{"compound": "Cd6PtAg", "space_group": "Amm2", "method": "PET-OMat-S (machine-learned potential)", "remark": "without LO-TO splitting", "ω_max(Γ) [cm-1]": 154}
{"compound": "Al3PSb2", "space_group": "#156", "method": "DFT (PBEsol)", "remark": "without LO-TO splitting", "ω_max(Γ) [cm-1]": 413}
{"compound": "PbBrI", "space_group": "#166", "method": "rVV10", "remark": "without LO-TO splitting", "ω_max(Γ) [cm-1]": 130}
{"compound": "K2LiGaF6", "space_group": "Fm-3m", "method": "DFT (PBEsol)", "remark": "without LO-TO splitting", "ω_max(Γ) [cm-1]": 526}
{"compound": "KInO2", "space_group": "#166", "system": "with the lattice vectors of KLuO2", "method": "hybrid DFT (HSE06)", "remark": "without LO-TO splitting", "ω_max(Γ) [cm-1]": 464}
{"compound": "Cd3HgS4", "space_group": "#160", "method": "PET-OMat-S (machine-learned potential)", "remark": "without LO-TO splitting", "ω_max(Γ) [cm-1]": 280}
{"compound": "Sc2InGaO6", "space_group": "#164", "system": "under uniaxial strain of -1% in the [0001] direction", "method": "hybrid DFT (HSE06)", "remark": "without LO-TO splitting", "ω_max(Γ) [cm-1]": 667}
{"compound": "Zr3GeO8", "space_group": "#215", "method": "DFT (r2SCAN)", "remark": "without LO-TO splitting", "ω_max(Γ) [cm-1]": 755}
{"compound": "Ag7In", "space_group": "Fm-3m", "method": "DFT (PBEsol)", "remark": "without LO-TO splitting", "ω_max(Γ) [cm-1]": 174}
{"compound": "NiAs-type AlP", "space_group": "P63/mmc", "system": "at 2 GPa", "method": "DFT (LDA)", "remark": "without LO-TO splitting", "ω_max(Γ) [cm-1]": 452}
{"compound": "PdAuZn", "space_group": "#8", "system": "(001) in-plane biaxial strain of -2.25%, no out-of-plane cell relaxation", "method": "PET-OMat-S (machine-learned potential)", "remark": "without LO-TO splitting", "ω_max(Γ) [cm-1]": 201}
{"compound": "CsNaCdSnS4", "space_group": "#82", "method": "DFT (PBEsol)", "remark": "without LO-TO splitting", "ω_max(Γ) [cm-1]": 344}
{"compound": "Sc3Ru2Si", "space_group": "#123", "method": "PET-OMat-S (machine-learned potential)", "remark": "without LO-TO splitting", "ω_max(Γ) [cm-1]": 317}
{"compound": "Hf2Ru", "space_group": "P-3m1", "method": "DFT (r2SCAN)", "remark": "without LO-TO splitting", "ω_max(Γ) [cm-1]": 176}
{"compound": "La2Ga2AlAs5", "space_group": "#119", "system": "with the lattice vectors of In2Ga2AlAs5", "method": "DFT (r2SCAN)", "remark": "without LO-TO splitting", "ω_max(Γ) [cm-1]": 361}
{"compound": "In3Ga3S3Te2Se", "space_group": "P31m", "method": "r2SCAN+D3(BJ)", "remark": "without LO-TO splitting", "ω_max(Γ) [cm-1]": 285}
{"compound": "MnGa2S4", "space_group": "#82", "system": "(001) in-plane biaxial strain of -1.5%", "method": "DFT (r2SCAN)", "remark": "without LO-TO splitting", "ω_max(Γ) [cm-1]": 363}
{"compound": "ZnCdGe2As4", "space_group": "#82", "method": "DFT (PBEsol)", "remark": "without LO-TO splitting", "ω_max(Γ) [cm-1]": 264}
{"compound": "Sc3As2S", "space_group": "#164", "system": "(0001) in-plane biaxial strain of +3.6%", "method": "DFT (LDA)", "remark": "without LO-TO splitting", "ω_max(Γ) [cm-1]": 292}
{"compound": "Zr2WIn", "space_group": "#123", "method": "PET-OMat-S (machine-learned potential)", "remark": "without LO-TO splitting", "ω_max(Γ) [cm-1]": 214}
{"compound": "SnGe3C2", "space_group": "#156", "method": "DFT (PBEsol)", "remark": "without LO-TO splitting", "ω_max(Γ) [cm-1]": 639}
{"compound": "rock-salt InSe", "space_group": "#225", "system": "under uniaxial strain of +1% in the [001] direction", "experiment": "unstrained InSe (gamma (layered), R3m): highest zone-centre phonon 227 cm⁻¹ (Raman)", "method": "DFT (LDA)", "remark": "without LO-TO splitting", "ω_max(Γ) [cm-1]": 110}
{"compound": "GaTaSe4", "space_group": "#13", "method": "DFT (PBEsol)", "remark": "without LO-TO splitting", "ω_max(Γ) [cm-1]": 268}
{"compound": "Mg2Si", "space_group": "#225", "system": "(110) in-plane biaxial strain of +1.5%", "experiment": "unstrained Mg2Si (Fm-3m): highest zone-centre phonon 267 cm⁻¹ (at 300 K)", "method": "PET-OMAD-S (machine-learned potential)", "remark": "without LO-TO splitting", "ω_max(Γ) [cm-1]": 277}
{"compound": "BiCuO4", "space_group": "#65", "system": "(001) in-plane biaxial strain of -1%", "method": "hybrid DFT (HSE06)", "remark": "without LO-TO splitting", "ω_max(Γ) [cm-1]": 734}
{"compound": "Ge6S5Te", "space_group": "#12", "method": "DFT (PBEsol)", "remark": "without LO-TO splitting", "ω_max(Γ) [cm-1]": 216}
{"compound": "Nb", "space_group": "#70", "method": "DFT (r2SCAN)", "remark": "without LO-TO splitting", "ω_max(Γ) [cm-1]": 226}
{"compound": "Ta2PtPd", "space_group": "#65", "method": "DFT (PBEsol)", "remark": "without LO-TO splitting", "ω_max(Γ) [cm-1]": 206}
{"compound": "GaSnSb", "space_group": "#164", "system": "under uniaxial strain of -3% in the [1-100] direction", "method": "DFT (r2SCAN)", "remark": "without LO-TO splitting", "ω_max(Γ) [cm-1]": 245}
{"compound": "Sn2PtSe6", "space_group": "#162", "system": "(0001) in-plane biaxial strain of +1.5%, no out-of-plane cell relaxation", "method": "r2SCAN+rVV10", "remark": "without LO-TO splitting", "ω_max(Γ) [cm-1]": 233}
{"compound": "Sn4Se5Te3", "space_group": "P3m1", "method": "rVV10", "remark": "without LO-TO splitting", "ω_max(Γ) [cm-1]": 174}
{"compound": "Pt4AlGa3Ge4", "space_group": "P-43m", "system": "-1% uniaxial strain along [001]", "method": "DFT (PBEsol)", "remark": "without LO-TO splitting", "ω_max(Γ) [cm-1]": 280}